| Crystal | Space group | System | Functional | Remark | Result | experiment |
|---|---|---|---|---|---|---|
| AgCuAl | F-43m | - | LDA | - | electronic density of states near the Fermi level (within about 0.2 eV) 0.371 states/eV per atom; mean Fermi velocity ⟨v$_{F}$⟩ 11.65 10⁵ m/s; G$_{H}$ 10.32 GPa; polycrystalline Young's modulus (Hill) 30.04 GPa; elastic stiffness constant C$_{11}$ 127.2 GPa; elastic stiffness constant C$_{12}$ 102.0 GPa | - |
| bcc sodium | - | - | LDA | - | electronic density of states near the Fermi level (within about 0.2 eV) 0.432 states/eV per atom; mean Fermi velocity ⟨v$_{F}$⟩ 10.96 10⁵ m/s; G$_{H}$ 3.03 GPa; polycrystalline Young's modulus (Hill) 8.19 GPa; elastic stiffness constant C$_{11}$ 10.20 GPa; elastic stiffness constant C$_{12}$ 8.77 GPa | shear modulus = 2.1 GPa (Voigt-Reuss-Hill average of measured elastic constants), Young's modulus = 6.8 GPa (bcc, 298 K), C11 = 7 GPa (bcc, single crystal, 298 K), C12 = 6.3 GPa (single crystal, 298 K) |
| beryllium | P6$_{3}$/mmc | +0.75% biaxial strain in the (10-10) plane | PBE | - | computed bandgap 0.00 eV | unstrained Be (P63/mmc): band gap = 0 eV (a metal, no gap) |
| ordered ZnS$_{0.5}$Se$_{0.5}$ | P-4m2 | -1% biaxial strain in the (001) plane | r2SCANh | - | computed min. direct gap 2.898 eV | - |
| 3C-silicon carbide | - | +2.4% uniaxial strain along [110] | PBEsol | - | lowest Γ-point phonon frequency excluding acoustic modes (imaginary reported as negative) 760.0 cm⁻¹ | - |
| AlBAs$_{2}$ | P-4m2 | - | HSE06@PBE | - | computed bandgap 1.34 eV | - |
| TiSi$_{3}$C$_{4}$ | P3m1 | - | PET-OMAD-S (machine-learned potential) | - | bulk modulus B$_{0}$ 195 GPa | - |
| zinc-blende GaP | F-43m | at 2 GPa | GW (G0W0 from PBE) | - | computed bandgap 2.14 eV | GaP (F-43m) at ambient pressure: band gap = 2.26 eV (300 K) |
| rock-salt CsCl | Fm-3m | - | PBE | doubtful | reciprocal of the direction-averaged inverse hole effective mass 2.183 m_e | - |
| hexagonal silver(I) oxide | - | - | PET-MAD-S 1.6 (machine-learned potential) | - | average volume per atom 14.2 A^3/atom | Ag2O (Pn-3m): volume = 17.50 Å³/atom (diffraction) |
| CaPb3 | Pm-3m | - | PBE | - | formation energy from the elements -0.33 eV atom⁻¹ | - |
| YZn$_{5}$ | P6/mmm | - | PBEsol | - | electronic density of states near the Fermi level (within about 0.2 eV) 0.333 states/eV per atom; G$_{H}$ 58.51 GPa; polycrystalline Young's modulus (Hill) 145.2 GPa; elastic stiffness constant C$_{11}$ 157.7 GPa; elastic stiffness constant C$_{12}$ 58.10 GPa; elastic stiffness constant C$_{13}$ 56.46 GPa | - |
| zinc-blende beryllium selenide | F-43m | at 8 GPa | LDA | without LO-TO splitting | maximum zone-center phonon frequency (no LO-TO splitting) 580 cm⁻¹ | BeSe (F-43m): highest zone-centre phonon = 501 cm⁻¹ (film, Raman scattering) |
| ScGaAlN$_{3}$ | P3m1 | on the lattice of ScInAlN3 | PBEsol | - | nearest-neighbor distance averaged over all atoms 2.178 angstrom; avg. NN distance at the Ga site (6 neighbors) 2.205 angstrom | - |
| ordered In$_{0.5}$Sc$_{0.5}$N | P3m1 | - | PET-OMAD-S (machine-learned potential) | - | elastic stiffness constant C$_{44}$ 43.89 GPa; Poisson's ratio (Voigt–Reuss–Hill average) 0.349; v$_{L}$ (polycrystal) 6.185 km s⁻¹; aggregate shear-wave velocity V$_{S}$ 2.979 km s⁻¹; Debye temperature from elastic constants 406.4 K | - |
| anatase TiO2 | I41/amd | - | PBEsol | without LO-TO splitting | maximum zone-center phonon frequency (no LO-TO splitting) 622 cm⁻¹ | highest zone-centre phonon = 639 cm⁻¹ (anatase, powder, Raman) |